Computed values

* CoF₃K (P4/mmm), uniaxial strain ∥ [110]: +1.6%: PBEsol maximum atom-resolved spin moment 2.521 Bohr magnetons, strain energy 0.806 meV per atom, longitudinal stress in uniaxial tension (+) or compression (−) 1.398 GPa; vs measured: unstrained CoF3K (P4/mmm): ordered moment 3.33 μB (powder, for Co, neutron diffraction)
* Cr₂Cs₆O₅ (Cm), uniaxial strain ∥ [100]: +1%: PBE maximum atom-resolved spin moment 1.951 Bohr magnetons, strain energy 0.088 meV per atom, longitudinal stress in uniaxial tension (+) or compression (−) 0.184 GPa
* B₂C₂Cr₅Sc₂ (Pbam): PBE maximum atom-resolved spin moment 0.240 Bohr magnetons
* Fe₂LiNi₃O₈ (R3m): r²SCAN maximum atom-resolved spin moment 3.890 Bohr magnetons
* GdCr4Si2 (P42/mnm): PBE+U maximum atom-resolved spin moment 6.910 Bohr magnetons
* Al₃GdNi (Pnma): PBE+U maximum atom-resolved spin moment 6.950 Bohr magnetons
* NiO₃Zn₂ (Cm): PBE (remark: not the ground state) maximum atom-resolved spin moment 1.294 Bohr magnetons
* FeGaO₆P₂ (R3m): PBE+U maximum atom-resolved spin moment 4.167 Bohr magnetons
* BiGdO₆Sr₂ (P2₁/c): PBE+U maximum atom-resolved spin moment 6.830 Bohr magnetons
* CoGa₈Lu₂ (P4/mmm): PBE maximum atom-resolved spin moment 0.000 Bohr magnetons
* BrCrLiP (P3m1), +4.5% (0001) biaxial strain, out-of-plane dimension fixed: HSE06 maximum atom-resolved spin moment 3.343 Bohr magnetons
* Mn2STe (Pm), +1.5% uniaxial strain along [100]: HSE06 maximum atom-resolved spin moment 4.280 Bohr magnetons
* F₃FeLi (Cmc2₁), (001) biaxial strain, ε = +2.4%: LDA maximum atom-resolved spin moment 3.556 Bohr magnetons, strain energy 4.298 meV per atom, mean in-plane normal stress in the tension-positive convention 3.421 GPa
* Cr₂Pd₂₁Ti₅ (P3̄m1): PBE maximum atom-resolved spin moment 3.120 Bohr magnetons
* MnRb₂Te₂ (Ibam), (001) biaxial strain, ε = -2.25%: mBJ maximum atom-resolved spin moment 4.315 Bohr magnetons
* BiFe₃Na₄O₈ (R3̄m): r²SCAN maximum atom-resolved spin moment 4.080 Bohr magnetons